DFT results

crystal, symmetry, system, theory, remark, result, experimental value
amorphous HfO2 with 6.7 OH per nm², -, "reaction O-H* + SiMe(NMe2)3 → O-SiMe(NMe2)2* + HNMe2 (SiMe(NMe2)3 = tris(dimethylamino)(methyl)silane), 1.19 nm² cell, gas at 10 Pa", transition-state theory on optB88-vdW//r2SCAN+rVV10, r2SCAN+rVV10 missed its lab check on sticking probabilities; one patch of a glass that a learned potential made, "base-10 logarithm of the per-site net rate in s⁻¹ at 150 °C, assuming no competing reactions -2.9; base-10 logarithm of the per-site net rate in s⁻¹ at 250 °C, assuming no competing reactions -3.1; base-10 logarithm of the per-site net rate in s⁻¹ at 350 °C, assuming no competing reactions -3.3; base-10 logarithm of the per-site net rate in s⁻¹ at 450 °C, assuming no competing reactions -3.4", -
rock salt-type Al0.75Sc0.25N:Y (12.5% of cations), -, "zero stress, one Al30Sc12Y6N48 special quasirandom structure (SQS)", r2SCAN+rVV10, this method missed its lab check, energy referenced to the wurtzite polymorph 178.6 meV per formula unit, -
"zinc-blende ZnS(110), with one H2S for each top Zn, a third of them split into SH and H", -, "surface S atom (bonded to H and Zn; accepting 2 H bonds from S, donating an H bond to S; level with the surface's top heavy atom; one of 2 alike)", r2SCAN+rVV10, "the surface is metastable, as it has a lower form", interatomic distance between bonded S and H atoms 1.35 Å; interatomic distance between bonded S and Zn atoms 2.28 Å; H···S distance of the donated hydrogen bond 2.55 Å; shortest accepted hydrogen-bond distance r(H···A) with S as donor 2.39 Å, -
amorphous In-Ga-Zn oxide (In:Ga:Zn = 2:2:1), -, "O atom (bonded to 1 In, 1 Ga and 1 Zn; 2.83 Å from the defect) at interstitial H (charge -1; as H on metal; nearest metals Ga at 1.7 Å, Zn at 1.8 Å, Zn at 2.7 Å, Ga at 3.0 Å and Ga at 3.1 Å)", r2SCAN meta-GGA, such values missed their lab check; a learned potential made the glass; usually not the lowest form at this charge, ¹⁷O quadrupole coupling constant (C_Q) 4.67 MHz; asymmetry parameter of the nuclear quadrupole interaction 0.89, -
SiH2N(CH3)2/t-WSi2(112) (Si-terminated), -, -, r2SCAN+rVV10//rev-vdW-DF2, the same calculation in rev-vdW-DF2 missed its lab check, "formation energy (gas-phase reference states: CH4, NH3, SiH4, H2) -0.09 eV", -
(CH3)3CNH2_ads on ruthenium (0001), -, -, detailed balance with unit sticking on optB88-vdW//rev-vdW-DF2, the same calculation in rev-vdW-DF2 missed its lab check on binding energies, log10 k_des (s⁻¹) at 200 °C 1.9; log10 k_des (s⁻¹) at 300 °C 4.5; log10 k_des (s⁻¹) at 400 °C 6.3, -
cubic AuAl2, #225, antisite Al on the Au sublattice, r2SCAN + dilute-defect thermodynamics with r2SCAN vibrations, not checked against measurements, "log10 of the equilibrium defect site fraction (per lattice site) at 400 °C, on-stoichiometry -10.1; log10 of the equilibrium defect concentration per lattice site at 400 °C with 0.2 at.% excess Al -2.7; log10 of the equilibrium defect concentration per lattice site at 400 °C with 0.2 at.% excess Au -17.5", -
reaction of Nb(O)(OH)2(ONb(O)(OH)2) with H2O2 in water to yield Nb(O)(OH)3 and Nb(O)(OH)2(OOH), -, "non-ionized species at 1 mol·L⁻¹ in pure water, solvent not modeled explicitly", ωB97M-V/C-PCM//B3LYP-D4, checked against only a few measurements, reaction free energy at 25 °C 17.7 kJ/mol, -
Ta-site Au in amorphous Ta50N32O18, -, averaged over sites, r2SCAN meta-GGA, a learned potential made the glass, q_Bader(Au) -0.69 e; atomic volume of Au from Bader analysis 19.1 Å^3; local magnetic moment of Au 0.0 μ_B; distance between Au and the closest atom 2.30 Å, -
tetragonal CaCu2Ge2, #139, -, r2SCAN meta-GGA, not checked against measurements, open Fermi surface sheets as a percentage of total Fermi surface area 87 %; relative Fermi surface area of closed hole-like pockets 13 %, -
conversion of surface-bound MoOCl3 and Si(CH3)3 into surface-bound MoOCl2 and SiCl(CH3)3 on Mo(110), -, -, harmonic transition-state theory on rev-vdW-DF2, "this method missed its lab check on barriers; only an estimate, as no saddle converged", "log10 of the forward rate constant in s⁻¹ at 200 °C, per site at unit coverages -7.6; log10 of the forward rate constant in s⁻¹ at 300 °C, per site at unit coverages -4.1; log10 of the forward rate constant in s⁻¹ at 400 °C, per site at unit coverages -1.7; log10 of the reverse reaction rate per site in s⁻¹ at unit coverages and 300 °C 5.6", -
[Cu(C5H7O2)(H2O)4]⁺ dissolved in water, -, "octahedral, doublet, ligand bound by 2 carbonyl O; ligand, in any protonation state: acetylacetonate", ωB97M-V/SMD//B3LYP-D4 with no outer waters, -, Cu charge in Knizia's intrinsic atomic orbital scheme 1.41 e; intrinsic atomic orbital charge on the acetylacetonate ligand -0.66 e; ⟨q_IAO⟩ of the H₂O ligands 0.06 e; charge of the most positive hydrogen atom in the intrinsic atomic orbital basis 0.437 e; atomic spin population of copper 0.75, -
CNC(CH3)NC adsorbed on the Rh (111) facet, -, -, RPBE//rev-vdW-DF2, the same calculation in rev-vdW-DF2 missed its lab check, "formation energy relative to CH4(g), NH3(g) and H2(g) 6.29 eV", -
B2 HfRu, #221, -, r2SCAN meta-GGA, -, unit-cell parameter a 3.230 Å, a = 3.225 Å (diffraction)
"native oxide of molybdenum, modeled as amorphous MoO3 with 4.1 OH per nm²", -, "reaction O-H* + HfCl4 → O-HfCl3* + HCl at a full inhibitor layer of aniline (bound by aniline + OH* → C6H6N* + H2O; 2.7 per nm²), supercell area 1.46 nm², p_gas = 10 Pa", transition-state theory on rev-vdW-DF2//r2SCAN+rVV10, "not checked against measurements; a structure isn't fully relaxed; from a constrained structure, not a true saddle; one patch of a glass that a learned potential made; with estimated vibrations", "base-10 logarithm of the per-site net rate in s⁻¹ at 150 °C, assuming no competing reactions 4.2; base-10 logarithm of the per-site net rate in s⁻¹ at 250 °C, assuming no competing reactions 4.1; base-10 logarithm of the per-site net rate in s⁻¹ at 350 °C, assuming no competing reactions 3.8", -
the gas-phase dissociation InMe(OEt) → InMe + OEt, -, -, B2GP-PLYP-D3(BJ)//ωB97X-D3(BJ), not checked against measurements; a structure keeps a stray imaginary mode, 0 K bond dissociation energy 1.84 eV, -
c-In2O3, -, "N–H complex (N_O–H_i), charge 0, C1 symmetry, local vibrational mode: the highest of 4, mainly a stretch of N-H", HSE06 at r2SCAN's lattice, -, harmonic vibrational frequency 3376 1/cm, -
cubic Y4PdGa12, #229, at the r2SCAN equilibrium geometry, HSE06 hybrid DFT, -, average Fermi velocity 7.62 ×10⁵ m/s, -
an isolated pair of neutral Si and Br atoms, -, "lowest electronic state found, relative to the separate atoms", scalar-relativistic CCSD(T), not checked against measurements, interatomic potential at 1.8 Å -1.175 eV; interatomic potential at 2 Å -3.136 eV, -
hydrogen-terminated silicon (111) with one hydrogen atom on every surface atom, -, "band of the Si-H stretch of SiH bonded to three Si (the higher in wavenumber of 2 such; 3 modes per cell) at the reacting site after the step Si-H* + SiMe3(NMe2) → Si-SiMe3* + HNMe2, 1.2 nm² supercell", DFT (PBEsol), the product may have lower forms, harmonic band position averaged over modes with intensities as weights 2105 1/cm, -
polar Pca2₁ phase of HfO2 with 6.25 cat.% Y and 6.25 cat.% Ta, -, "σ = 0, Hf28Y2Ta2O64 SQS (one configuration), homogeneous P reversal through P4_2/nmc", r2SCAN meta-GGA, the same calculation in r2SCAN+rVV10 missed its lab check; real films switch at far lower fields, "intrinsic Ec from the steepest slope of the path (forward) 15.8 MV/cm; ideal coercive field from the steepest point of the switching energy profile, backward 16.5 MV/cm", -
Ta lattice-matched in-plane to an W(110) substrate, -, 3 ML, r2SCAN+rVV10, -, "E_vac − EF 5.13 eV; d_min(first layer–W_sub) 2.80 Å; net Bader charge per atom of the first layer 0.23 e; size of the outermost atomic layer's Hirshfeld spin moment, per atom 0.00 μ_B; top-layer d-band centroid relative to the Fermi energy 1.29 eV", -
amorphous InGaZnO4 generated with a cooling rate of 270 K/ps, -, "Ga atom (bonded to 4 O at 1.84 to 1.87 Å) (the higher in coupling of 2 such), quenched structure 2, no defects", r2SCAN with semicore states, such values missed their lab check; a learned potential made the glass, ⁷¹Ga quadrupole coupling C_Q (eQV_zz/h) 9.6 MHz, -
MgO, Fm-3m, "Li on Mg's site next to a vacancy of O, in its lowest form at each charge", DD-r2SCAN, not checked against measurements, relaxation volume of the defect with charge 0 0.8 Å^3, -
rutile SnO2, P42/mnm, "Ti on Sn's site, charge +1, spin 1/2, about C2v symmetry, nucleus: Sn with 6 O at 2.06 to 2.09 Å, 4.2 Å from the atom with the most spin, mean of 4 alike", HSE06 hybrid DFT, -, Voronoi spin population of the atom 0.000 electrons, -
clean Si(001)-2×1, -, "reaction PH3(g) → PH2* + H* (dissociative adsorption; PH2 goes to the Si atom and H to the Ga atom) at the two atoms of one dimer (bare Si and bare Ga), 2.36 nm² cell", rev-vdW-DF2//r2SCAN+rVV10, not checked against measurements; the adsorbed state is at another site, E_ads of the unreacted molecule (negative = bound) -1.05 eV, -
rutile TiO2 with 1 Al for Ti and 1 Cl for O in 16 formula units, -, "lowest arrangement found, stress-free, space group Cm, the ideal rutile cell's axes a ≤ b", r2SCAN+rVV10, not checked against measurements; the rutile cell can't hold a distortion that may lower it, "unit cell parameter a 4.620 Å; cell length b 4.620 Å; cell length c 2.954 Å; formula unit volume Vfu 31.52 Å^3; largest deviation of α, β or γ from 90° 1.7 °", -
"water molecule taken up intact or as two OH groups by an amorphous oxide of indium, gallium and zinc in the atomic ratio 4:2:3", -, "at a site beside a void where it rests at charge 0 as two hydroxyls, with O bonded to Zn at 2.12 Å, In at 2.18 Å, In at 2.21 Å, and O bonded to In at 2.19 Å, In at 2.25 Å, In at 2.43 Å, Fermi level at the conduction band minimum, against water vapour", HISS, "a learned potential made the glass; not checked against measurements, and a related check on crystals missed; without dispersion; one site in one model", formation energy in charge state 0 -0.94 eV, -
amorphous SiO2, -, "one H2O molecule, at one cell's bottleneck, in a ring of 8 Si and 8 O atoms, centred 2.16 Å from the nearest atom of the undisturbed glass, closest contact H to O 2.00 Å", r2SCAN+rVV10, this method missed its lab check on average over such films; a learned potential made the glass, "permeation energy barrier ΔE_perm (top of the easiest pathway through the glass, with the free gas as zero) 0.11 eV; percolation barrier for diffusion through the glass, measured from the deepest site 0.65 eV; ΔZPE (permeation barrier) 0.10 eV", -
"slab model of the monoclinic ZrO2 (100) surface (P21/c, free-standing, 6 cation layers)", -, "biaxially strained by -3%, no adsorbates", one-shot HSE06 on r2SCAN+rVV10 orbitals and geometries, this method missed its lab check; the k-mesh can miss a band edge, ionization energy from the bulk VBM averaged over both surfaces 8.43 eV, -
"TaN(100) (cubic, clean, distorted)", -, "C atom (bonded to 3 H and N; one of 4 alike) of intact adsorbed SiMe2(NMe2)2, surface coverage 0.65 nm⁻²", r2SCAN ΔSCF on r2SCAN+rVV10 geometries, "not checked against measurements; the thin slab distorts; the surface is metastable, as it has a lower form; partly dissociated, with a bond stretched by over 18%; the slab is probably too thin, so it may be 0.4 eV off; the hole is probably overscreened in this small cell", "C 1s XPS chemical shift vs. C bonded to 3 H and N in BDMADMS vapor with the adsorbate-free surface's work function added -1.47 eV; final-state (screening) part of the C 1s shift (relative to C bonded to 3 H and N in gaseous SiMe2(NMe2)2, after adding the adsorbate-free surface's work function) -2.16 eV", -
butanal adsorbed on bare W(110), -, "coverage 0.88 per nm², intact", r2SCAN+rVV10, -, "surface distortion energy 0.27 eV; adsorbate preparation energy 2.61 eV; adsorbate-slab interaction energy, excluding deformation energies -5.64 eV; non-local van der Waals contribution to the adsorption energy -0.52 eV", -